Calculated properties

Compound & Symmetry & Case & Functional & Remark & Volume per atom [Å^3/atom] & experiment \\
\hline
Pt5S8Se2 & P-3m1 & at 1.5 GPa & SevenNet-0+D3(BJ) (machine-learned potential) & - & 17.7 & - \\
Ti-Ni-Ga compound TiNiGa & P-62m & - & PET-MAD-S 1.6 (machine-learned potential) & - & 13.6 & volume = 14.08 Å³/atom (diffraction) \\
BaYFe$_{2}$O$_{5}$ (barium yttrium iron oxide) & P4/mmm & - & HSE12s & not the ground state & 12.7 & volume = 12.94 Å³/atom (diffraction) \\
Ga$_{2}$Al$_{6}$P$_{6}$BiSb & Cm & pressure: 1 GPa & r2SCAN meta-GGA & - & 22.4 & - \\
W5Mo4 & I4/mmm & +1.5% uniaxial strain along [110] & r2SCAN meta-GGA & - & 15.9 & - \\
Cu5Ni3 & Cmmm & - & GGA-PBEsol & - & 10.9 & - \\
Hf4MnFe3 & P4/mmm & at 2 GPa & r2SCAN meta-GGA & - & 15.2 & - \\
WC$_{2}$ (tungsten carbide) & R-3m & - & r2SCAN+SOC & - & 8.6 & - \\
Nb-W compound Nb$_{11}$W & Cmmm & - & GGA-PBEsol & - & 17.3 & - \\
Co$_4$Ir$_2$MoW & Amm2 & (001) plane strained biaxially by -0.5% & GGA-PBEsol & - & 12.3 & - \\
Cs2CdZnF6 & P4/mmm & P4/mmm order with 67% unlike pairs & MACE-MPA-0 (machine-learned potential) & - & 17.4 & - \\
Ti3MoCo2Si3 & Amm2 & - & r2SCAN meta-GGA & - & 13.5 & - \\
Ni-Ag compound Ni$_{4}$Ag$_{5}$ & I4/mmm & - & GGA-PBEsol & - & 13.9 & - \\
LaY$_{2}$ScP$_{4}$ (lanthanum yttrium scandium phosphide) & P2/m & - & r2SCAN meta-GGA & - & 23.2 & - \\
Pt-Co-Ni compound Pt$_{4}$CoNi$_{5}$ & P4/mmm & - & DFT-LDA & - & 12.1 & - \\
Nb-W-Pt compound NbWPt$_{6}$ & P4/mmm & - & r2SCAN meta-GGA & - & 15.5 & - \\